When rhombohedral Na1 Sc1 Se2 (R$\bar{3}$m, #166) is calculated with PBEsol, the energy of formation is -1.59 eV per atom.
When cubic As1 Cs1 Na2 (Fm$\bar{3}$m, #225) is calculated with RPA@r2SCAN, the energy of formation is -0.44 eV per atom.
Experiment gives Si2 Ta1 (hexagonal, P6222) a formation enthalpy of -119.3 kJ/mol. We ran MS0 on orthorhombic Si2 Ta1 (Cmcm, #63) and found that its energy of formation is -0.04 eV per atom.
We ran LDA on rhombohedral Au2 Ga4 Sc1 (R$\bar{3}$m, #166) (remark: doubtful: it includes the strain energy of another functional's geometry) and found that its energy of formation is -0.42 eV per atom.
We ran r²SCAN on LaHO2 (P21/m) and found that its energy of formation is -2.78 eV per atom.
When trigonal Ge1 I1 O6 Rb1 (P312, #149) is calculated with HSE06, the energy of formation is -1.11 eV per atom.
We ran r²SCAN on tetragonal Mn1 Na1 Se2 (I$\bar{4}$m2, #119) and found that its energy of formation is -0.88 eV per atom.
We ran MACE-MPA-0 (machine-learned potential) on tetragonal Cu2 La1 O2 Sc1 Te2 (P4mm, #99) and found that its energy of formation is -1.83 eV per atom.
When rhombohedral As2 Pb1 Te4 (R$\bar{3}$m, #166) is calculated with LDA, the energy of formation is -0.09 eV per atom.
When triclinic As2 Cd2 Cu1 O8 (P$\bar{1}$, #2) is calculated with SevenNet-l3i5 (machine-learned potential), the energy of formation is -1.13 eV per atom.
When trigonal Cd2 Mg2 S1 Se3 (P3m1, #156) is calculated with PBEsol+D3(BJ) (remark: doubtful: it includes the strain energy of another functional's geometry), the energy of formation is -0.86 eV per atom.
We ran PET-OMat-S (machine-learned potential) on orthorhombic Ag2 Ta1 W3 (Cmmm, #65) and found that its energy of formation is 0.32 eV per atom.
We ran r²SCAN on monoclinic Cd1 Hg1 Mg1 S3 (Cm, #8) and found that its energy of formation is -0.88 eV per atom.
We ran PET-OMAD-S+D3(BJ) (machine-learned potential) on Ba3NP (P63/mmc) and found that its energy of formation is -0.82 eV per atom.
We ran r2SCAN+SOC on tetragonal C3 Ta2 V1 (P4/nmm, #129) and found that its energy of formation is -0.65 eV per atom.
When cubic Ba2 Rh1 (Fm$\bar{3}$m, #225) is calculated with r²SCAN, the energy of formation is -0.19 eV per atom.
When cubic Hf1 In1 Ir1 Mg1 (F$\bar{4}$3m, #216) is calculated with rSCAN, the energy of formation is -0.52 eV per atom.
We ran HSE06 on monoclinic Au9 Ni2 Pt1 (C2/m, #12) (remark: doubtful) and found that its energy of formation is -0.03 eV per atom.
We ran r2SCAN+SOC on In3AlN2Sb2 (Pmm2) and found that its energy of formation is 0.01 eV per atom.
We ran PBEsol on tetragonal Ag1 Mo1 Zr2 (P4/mmm, #123) and found that its energy of formation is -0.11 eV per atom.
When monoclinic Ca3 Co1 O6 (C2/m, #12) is calculated with r²SCAN, the energy of formation is -2.15 eV per atom.
When I1 Na1 O3 (Pnma) is measured, the formation enthalpy is -481.8 kJ/mol (298.15 K, National Bureau of Standards evaluation of thermochemical measurements). When rhombohedral I1 Na1 O3 (R3m, #160) is calculated with PBEsol, the energy of formation is -0.94 eV per atom.
When tetragonal Hf1 Pb2 (P4/nmm, #129) is calculated with SevenNet-l3i5 (machine-learned potential), the energy of formation is 0.22 eV per atom.
We ran PBEsol on Sn2Mn2S3Te (Pm) and found that its energy of formation is -0.32 eV per atom.
When tetragonal Ba2 Nb1 O6 Sn1 (P4/mmm, #123) is calculated with r²SCAN, the energy of formation is -2.76 eV per atom.
We ran SevenNet-l3i5 (machine-learned potential) on Co2RhNi3Sc6 (Immm) and found that its energy of formation is -0.57 eV per atom.
We ran MACE-MPA-0 (machine-learned potential) on tetragonal Al4 In1 Rh5 (P4/mmm, #123) and found that its energy of formation is -0.96 eV per atom.
We ran optB88-vdW on CdZn2S3 (P63mc) (remark: doubtful: it includes the strain energy of another functional's geometry) and found that its energy of formation is -0.85 eV per atom.
When tetragonal Al1 B1 S4 Zn1 (I$\bar{4}$, #82) is calculated with PBEsol, the energy of formation is -0.78 eV per atom.
When tetragonal Ca1 O6 Pb1 Ti2 (P4mm, #99) is calculated with MACE-MPA-0+D3(BJ) (machine-learned potential), the energy of formation is -2.92 eV per atom.
We ran PBEsol on Cs4Au2BiSb (Amm2) and found that its energy of formation is -0.46 eV per atom.
When tetragonal Al1 Ni3 Pt4 (I4/mmm, #139) is calculated with r²SCAN, the energy of formation is -0.42 eV per atom.